Simulation summary

Formula  Space group  Case  experimental value  Functional  Remark  E_vac − E_VBM [eV]
ordered Sb2S1.5Te1.5  Cm  nanosheet, 2 monolayers  -  r2SCAN+D3(BJ)-ATM  doubtful  5.9
B1 CaTe (1 1 0) surface  -  11.1 Å thin film  -  DFT-LDA  -  4.3
ordered CdS0.25Se0.75 (0 1 0) surface  Cm  4.3 Å thin film  -  DFT (PBE)  -  6.0
Si3H  -  sheet, with Cl for the outermost H  -  vdW-DF2  -  6.0
Cu2O (1 1 1) surface  Pn-3m  9.8 Å thin film  ionisation energy 5.62 eV (cuprite, simple cubic, (111) face, 300 K, photoemission with 6 eV laser light)  vdW-DF-cx  -  4.9
KAuS (1 0 0) surface  Cmcm  15.7 Å thin film  -  DFT (PBEsol)  -  4.4
wurtzite GaN  P63mc  (10-10) surface, 8.4 Å film  GaN (P63mc): ionisation energy 7.5 eV (p-type; sum of electron affinity and band gap)  DFT (r2SCAN)  -  5.9
GaAlO3 (11-20) surface  R3c  9.8 Å thin film  -  HSE06@PBE  -  8.4
Be2YN2Br (11-20) surface  P-6m2  9.4 Å thin film  -  DFT (PBE)  doubtful: the cells may differ in a second way, such as a distortion that only some of them made, so their differences needn't come from the stated change  3.7
Ga8Se5S3  Cm  sheet, 2 layers  -  revPBE+D3  doubtful  5.4
MoSeTe  P-3m1  sheet, 4 layers  -  HSE06@PBE  -  4.3
BaFe2P2 (1 0 1) surface  I4/mmm  3.6 Å thin film  -  DFT (PBEsol)  doubtful  4.3
zinc-blende SiGe  F-43m  (110) surface, 9.8 Å film, hydrogen-capped  -  revPBE  -  4.5
PbSn3O4  -  Cu substituting for Pb in a sheet, 1 in 4  -  DFT (PBEsol)  doubtful  4.5
ZnGa2P2I2  -  nanosheet  -  PBE+D3(BJ)  doubtful  5.5
Li3Bi (0001) surface  P63/mmc  8.5 Å thin film  Li3Bi (Fm-3m): ionisation energy 3.6 eV (photoemissive threshold)  SCAN  -  3.1
HfO2  -  (001) surface slab, thickness ~8 Å, Ti replacing the outermost Hf atoms  -  DFT (PBE)  -  6.1
ordered Sn0.5Ge0.5S  Pmc21  nanosheet, 2 monolayers  -  DFT-LDA  doubtful  4.1
AuBr  -  Te substituting for Br in a sheet, 5.56% Te  -  hybrid DFT (HSE06)  doubtful: the cells may differ in a second way, such as a distortion that only some of them made, so their differences needn't come from the stated change  5.9
beta-Ga2O3 (1 0 0) surface  C2/m  18.2 Å thin film  -  DFT (r2SCAN)  -  7.4
In3AlGa2P3As3 (0 1 0) surface  Cm  6.1 Å thin film  -  PBEsol+D3  -  5.2
MgSnO3 (0 0 1) surface  C2/m  12.0 Å thin film  -  DFT (PBE)  -  7.0
ordered Hg0.8Zn0.2Se (11-20) surface  R3m  8.7 Å thin film  -  DFT (PBEsol)  -  5.5
BiSbS3  R3m  nanosheet, 1 monolayer  -  PBE+D3(BJ)  doubtful  6.0
ordered Ga0.5Al0.5P (11-20) surface  P3m1  3.9 Å thin film  -  PW91  -  5.8
ordered Sn0.5Ge0.5O2 (1 0 0) surface  P-421m  9.2 Å thin film  -  PBE0@PBE  -  9.8
KYF4  R-3m  (11-20) surface, 10.1 Å film  -  DFT-LDA  -  7.9
LiMgH3 (11-20) surface  R3c  5.0 Å thin film  -  hybrid DFT (HSE06)  -  5.9
SnSSe  P21/m  nanosheet, 2 monolayers  -  DFT-LDA  -  6.3
Al6Te3SeS2  -  nanosheet  -  DFT (r2SCAN)  doubtful  5.3
ZrGeO4 (1 0 0) surface  Cmmm  13.1 Å thin film  -  DFT (PBEsol)  -  7.8
cubic Cs3AlF6  Fm-3m  (110) surface, 9.8 Å film  -  DFT (r2SCAN)  -  7.0